Relaxed structures from a DFT study of In2O3 (Ia-3) with Hf on 1.56% of the In sites (4.8×10²⁰ cm⁻³); periodic array of neutral dopants, site beside 6 O, at the undoped r2SCAN lattice

They can include metastable forms, forms that only their symmetry keeps from distorting, and reference structures, such as a clean host or a free molecule. Many lattices were held, and may come from another functional.

A doped cell (1 Hf, 63 In and 96 O atoms), relaxed in r2SCAN on the undoped crystal's lattice:
160
Lattice="0 10.1568 10.1568 10.1568 0 10.1568 10.1568 10.1568 0" pbc="T T T"
In 0.001 0.004 0.003
O 8.732 8.822 0.97
O 6.048 6.501 1.344
O 3.734 4.108 1.427
In 7.277 5.082 2.537
In 7.958 10.157 2.539
In 5.079 7.621 2.881
In 10.157 12.694 2.886
O 4.111 1.428 3.739
O 3.74 6.051 3.653
O 9.183 8.717 3.747
O 6.419 9.186 3.655
O 11.497 11.125 3.654
O 6.051 3.658 3.757
O 1.428 3.738 4.11
O 6.511 6.417 4.116
O 8.732 11.492 4.108
In 5.077 0.003 5.076
In 7.618 2.872 5.058
In 5.073 5.084 5.072
In 2.537 7.277 5.077
In 7.61 7.96 5.079
In 10.158 10.153 5.075
In 12.696 12.353 5.078
In 10.156 15.236 5.081
O 3.679 3.734 6.049
O 6.497 1.373 6.054
O 8.653 6.348 6.129
O 11.583 8.814 6.051
O 6.507 11.494 6.05
O 4.114 6.498 6.42
O 6.049 8.731 6.42
O 11.124 11.576 6.419
O 9.186 13.812 6.418
O 9.152 3.683 6.455
O 1.345 6.049 6.502
O 11.467 6.048 6.505
O 8.817 9.15 6.502
O 13.893 11.126 6.502
O 6.462 4.167 6.557
In 5.067 2.532 7.281
In 10.174 7.633 7.285
In 2.882 5.078 7.618
Hf 7.963 5.078 7.618
In 7.276 10.152 7.616
In 12.355 10.16 7.621
In 17.433 10.162 7.619
In 7.957 15.235 7.618
In 10.174 2.524 7.95
In 5.067 7.624 7.955
In 15.234 7.618 7.957
In 10.154 12.696 7.958
O 8.817 1.007 8.733
O 11.467 4.109 8.73
O 6.462 5.989 8.678
O 3.736 9.188 8.734
O 13.894 9.187 8.732
O 8.815 11.117 8.729
O 11.502 14.265 8.733
O 9.152 6.474 8.78
O 0.967 8.737 8.816
O 11.124 8.727 8.826
O 6.046 11.569 8.816
O 16.206 11.583 8.815
O 14.271 13.815 8.815
O 9.186 16.659 8.817
O 8.653 3.809 9.106
O 3.679 6.423 9.187
O 13.804 6.416 9.185
O 6.497 8.783 9.181
O 16.663 8.82 9.185
O 11.58 11.498 9.186
O 8.731 13.891 9.187
In 12.697 2.878 10.162
In 10.168 5.085 10.168
In 15.232 5.079 10.157
In 7.618 7.285 10.177
In 2.539 7.96 10.157
In 12.703 7.963 10.161
In 5.077 10.154 10.159
In 10.161 10.164 10.161
In 15.236 10.154 10.158
In 7.615 12.352 10.155
In 17.767 12.354 10.156
In 12.694 13.037 10.158
In 10.156 15.234 10.154
In 15.229 15.229 10.163
In 7.617 17.433 10.156
O 11.58 6.422 11.124
O 8.738 8.816 11.126
O 3.654 11.496 11.128
O 13.813 11.498 11.124
O 6.5 13.892 11.135
O 16.668 13.897 11.119
O 11.585 16.576 11.125
O 11.116 3.654 11.491
O 6.051 6.499 11.478
O 4.111 8.729 11.496
O 14.269 8.733 11.498
O 9.185 11.582 11.499
O 19.34 11.597 11.488
O 11.126 13.813 11.5
O 8.817 6.045 11.563
O 11.5 9.188 11.582
O 6.419 11.123 11.58
O 16.576 11.127 11.58
O 13.897 14.263 11.582
O 8.818 16.204 11.583
O 11.497 19.345 11.582
In 10.157 17.776 12.349
In 10.164 7.623 12.358
In 5.078 12.696 12.356
In 15.236 12.693 12.354
In 12.354 5.078 12.699
In 2.882 10.157 12.696
In 7.959 10.157 12.696
In 13.042 10.157 12.696
In 12.354 15.235 12.693
In 17.434 15.232 12.698
In 10.164 12.69 13.034
In 15.235 17.775 13.036
O 6.419 9.19 13.812
O 11.5 11.125 13.81
O 8.817 14.269 13.828
O 18.975 14.266 13.809
O 13.891 16.206 13.808
O 11.126 6.5 13.892
O 9.185 8.732 13.893
O 14.269 11.58 13.894
O 16.205 13.812 13.891
O 11.116 16.659 13.901
O 13.813 8.815 14.268
O 8.738 11.497 14.266
O 11.58 13.892 14.268
O 16.656 16.578 14.257
O 13.81 18.975 14.264
In 7.615 7.962 15.237
In 10.161 10.15 15.23
In 15.236 10.159 15.234
In 12.703 12.351 15.231
In 17.773 13.037 15.235
In 10.168 15.228 15.224
In 15.232 15.235 15.235
In 12.697 17.436 15.23
O 11.58 8.816 16.206
O 13.804 13.897 16.207
O 18.888 16.58 16.205
O 11.124 11.587 16.566
O 14.252 16.661 16.575
O 16.203 18.901 16.576
O 8.815 9.197 16.663
O 13.894 11.127 16.66
O 16.572 14.265 16.659
In 10.154 7.618 17.434
In 15.234 12.695 17.435
In 12.355 10.154 17.771
In 13.031 15.235 17.774
O 16.572 16.205 18.89
O 14.252 13.809 18.974
O 11.583 11.499 19.341

A doped cell (1 Hf, 63 In and 96 O atoms), relaxed in r2SCAN on the undoped crystal's lattice:
160
Lattice="0 10.1568 10.1568 10.1568 0 10.1568 10.1568 10.1568 0" pbc="T T T"
Hf 0 0 0
In 5.078 5.078 0
O 8.774 8.856 0.882
O 6.051 6.508 1.338
O 3.739 4.113 1.43
In 7.274 5.082 2.538
In 7.955 10.154 2.551
In 5.071 7.614 2.882
In 10.17 12.703 2.891
O 4.113 1.43 3.739
O 6.049 3.657 3.736
O 3.736 6.049 3.657
O 9.183 8.738 3.698
O 6.417 9.183 3.651
O 11.501 11.123 3.655
O 1.43 3.739 4.113
O 6.5 6.42 4.106
O 8.736 11.499 4.081
In 5.078 0 5.078
In 7.614 2.882 5.071
In 0 5.078 5.078
In 5.077 5.077 5.077
In 10.157 5.078 5.078
In 2.538 7.274 5.082
In 7.611 7.955 5.077
In 5.078 10.157 5.078
In 10.159 10.157 5.076
In 12.7 12.354 5.084
O 3.657 3.736 6.049
O 8.733 6.42 6.043
O 11.575 8.813 6.045
O 6.508 11.495 6.041
O 6.508 1.338 6.051
O 9.183 3.651 6.417
O 4.106 6.5 6.42
O 6.043 8.733 6.42
O 11.125 11.58 6.418
O 9.189 13.807 6.416
O 6.42 4.106 6.5
O 11.495 6.041 6.508
O 1.338 6.051 6.508
O 8.812 9.186 6.482
O 13.897 11.125 6.506
In 5.082 2.538 7.274
In 10.155 7.615 7.274
In 2.882 5.071 7.614
In 7.955 5.077 7.611
In 17.423 10.144 7.611
In 7.274 10.155 7.615
In 12.352 10.155 7.618
In 7.96 15.229 7.614
In 10.154 2.551 7.955
In 5.077 7.611 7.955
In 15.229 7.614 7.96
In 10.158 12.695 7.962
O 11.499 4.081 8.736
O 6.42 6.043 8.733
O 3.698 9.183 8.738
O 13.895 9.189 8.734
O 8.814 11.123 8.73
O 11.501 14.269 8.739
O 8.856 0.882 8.774
O 9.186 6.482 8.812
O 11.123 8.73 8.814
O 6.045 11.575 8.813
O 16.233 11.578 8.814
O 14.272 13.805 8.818
O 9.191 16.658 8.812
O 0.882 8.774 8.856
O 8.738 3.698 9.183
O 3.651 6.417 9.183
O 13.807 6.416 9.189
O 6.482 8.812 9.186
O 16.658 8.812 9.191
O 11.583 11.499 9.191
O 8.734 13.895 9.189
In 7.611 17.423 10.144
In 12.703 2.891 10.17
In 5.078 5.078 10.157
In 10.157 5.076 10.159
In 7.615 7.274 10.155
In 2.551 7.955 10.154
In 12.695 7.962 10.158
In 5.076 10.159 10.157
In 10.157 10.157 10.157
In 15.238 10.154 10.156
In 7.618 12.352 10.155
In 17.762 12.359 10.16
In 12.699 13.039 10.158
In 10.156 15.238 10.154
O 11.58 6.418 11.125
O 8.73 8.814 11.123
O 3.655 11.501 11.123
O 13.832 11.502 11.128
O 6.506 13.897 11.125
O 16.662 13.896 11.13
O 11.575 16.616 11.131
O 11.123 3.655 11.501
O 6.041 6.508 11.495
O 4.081 8.736 11.499
O 14.269 8.739 11.501
O 19.432 11.539 11.457
O 9.191 11.583 11.499
O 11.128 13.832 11.502
O 11.457 19.432 11.539
O 8.813 6.045 11.575
O 11.499 9.191 11.583
O 6.418 11.125 11.58
O 16.616 11.131 11.575
O 13.893 14.27 11.58
O 8.814 16.233 11.578
In 10.155 7.618 12.352
In 5.084 12.7 12.354
In 15.236 12.703 12.358
In 10.16 17.762 12.359
In 12.354 5.084 12.7
In 2.891 10.17 12.703
In 7.962 10.158 12.695
In 13.039 10.158 12.699
In 12.358 15.236 12.703
In 17.431 15.242 12.699
In 10.158 12.699 13.039
In 15.231 17.776 13.039
O 6.416 9.189 13.807
O 11.502 11.128 13.832
O 8.818 14.272 13.805
O 18.975 14.262 13.805
O 13.893 16.208 13.814
O 11.125 6.506 13.897
O 9.189 8.734 13.895
O 14.27 11.58 13.893
O 16.208 13.814 13.893
O 11.13 16.662 13.896
O 13.805 8.818 14.272
O 8.739 11.501 14.269
O 11.58 13.893 14.27
O 16.657 16.577 14.265
O 13.805 18.975 14.262
In 7.614 7.96 15.229
In 10.154 10.156 15.238
In 12.703 12.358 15.236
In 17.776 13.039 15.231
In 15.237 15.237 15.237
In 12.699 17.431 15.242
O 11.578 8.814 16.233
O 13.814 13.893 16.208
O 18.884 16.575 16.201
O 11.131 11.575 16.616
O 14.265 16.657 16.577
O 16.201 18.884 16.575
O 8.812 9.191 16.658
O 13.896 11.13 16.662
O 16.577 14.265 16.657
In 10.144 7.611 17.423
In 15.242 12.699 17.431
In 12.359 10.16 17.762
In 13.039 15.231 17.776
O 16.575 16.201 18.884
O 14.262 13.805 18.975
O 11.539 11.457 19.432
